Simulation summary

PBEsol predicts that beta-tungsten trioxide (Pbcn) (uniaxial strain ∥ [001]: +1.2%) has an atomic volume of 14 Å3/atom. When unstrained WO3 (P21/c) is measured, the volume is 13.22 Å³/atom (diffraction).
PBEsol gives tetragonal Cu₄La₂P₃ (I4̄m2) (constrained to the La₂Pd₄P₃ lattice) a D(E) averaged from about 0.2 eV below to about 0.2 eV above EF of 0.539 states/eV per atom.
WC predicts that Ta (Im-3m) (remark: doubtful: it includes the strain energy of another functional's geometry) has a total energy with respect to the Cccm structure of -109.4 meV atom⁻¹.
v2-sregTM gives monoclinic WNbGe₂Si₂ (C2/m) a D(E) averaged from about 0.2 eV below to about 0.2 eV above EF of 0.257 states/eV per atom.
r2SCAN predicts that tetragonal Pd₉MnW₂ (P4/mmm) has a bulk modulus of 202 GPa.
LDA predicts that rhombohedral NiPt₂Si₃ (R3m) has a calculated energy gap of 0.0 eV.
MN15-L predicts that tetragonal Al₅FeMn₄ (P4/mmm) (remark: doubtful) has a calculated energy gap of 0.0 eV.
PET-OMat-S (machine-learned potential) predicts that tetragonal InMn₂Ta (P4/mmm) has a bulk modulus of 85 GPa.